| crystal | space group | theory | formation energy per atom [eV per atom] | lab value |
|---|---|---|---|---|
| α-manganous sulfate | - | DFT-PBEsol | -1.5 | formation enthalpy = -254.6 kcal/mol (298 K, evaluated from literature data) |
| Ba2GaSe4 | P21/c, #14 | r²SCAN0 | -1.8 | - |
| zircon-type ytterbium(III) phosphate | - | DFT (LDA) | -3.1 | formation enthalpy = -1937 kJ/mol (powder, 298 K, oxide-melt drop solution calorimetry) |
| BaLa2ZnO5 | I4/mcm, #140 | revPBE+D3 | -2.8 | - |
| chalcanthite (CuSO4·5H2O) | - | rev-vdW-DF2 | -1.1 | formation enthalpy = -1.1244 eV/atom (triclinic, 298 K) |
| CsCdInTe3 | C2/c, #15 | r²SCANh | -0.9 | - |
| half-Heusler titanium nickel stannide | - | DFT-r2SCAN | -0.6 | - |
| hexagonal Pd2Ge | - | BEEF-vdW | -0.5 | - |
| PdIn | Pm-3m | r²SCAN+rVV10 | -0.6 | formation enthalpy = -122.8 kJ/mol, or -0.6364 eV/atom (powder, 320 K, liquid-tin solution calorimetry) |
| wurtzite-derived zinc silicon nitride | - | PBE+D3 | -0.9 | - |
| half-Heusler zirconium nickel stannide | - | r²SCAN+rVV10 | -0.8 | - |
| sanmartinite (zinc tungsten oxide) | - | DFT-HSE06 | -2.0 | formation enthalpy = -1231 kJ/mol, or -2.126 eV/atom (298 K, Kubaschewski's thermochemical tables) |
| Pb7Bi4Se13 | C2/m, #12 | PBE0 | -0.5 | - |
| Y3Ga5O12 | Ia-3d | DFT (LDA) | -2.9 | - |
| double perovskite barium magnesium tungstate | - | revPBE | -2.6 | - |
| CaBi2 | Cmcm | DFT-PBE | -0.5 | - |
| hexagonal MnPtGa | - | RPBE | -0.5 | - |
| CrAs | Pnma | vdW-DF-cx | -0.2 | - |
| tetragonal barium molybdate(VI) | - | DFT-PBEsol | -2.6 | formation enthalpy = -1507.5 kJ/mol (298 K) |
| CsCl-type YAg | - | LAK | -0.2 | formation enthalpy = -53.6 kJ/mol |
| olivine-type cadmium orthogermanate | Pnma, #62 | DFT-PBEsol | -1.4 | - |
| SrTa2O6 | Pnma | r²SCAN0 | -3.3 | - |
| NdAlGe | I41md, #109 | DFT-r2SCAN | -0.8 | - |
| Rb2CuCl4 | Cmce | revPBE+D3 | -1.5 | - |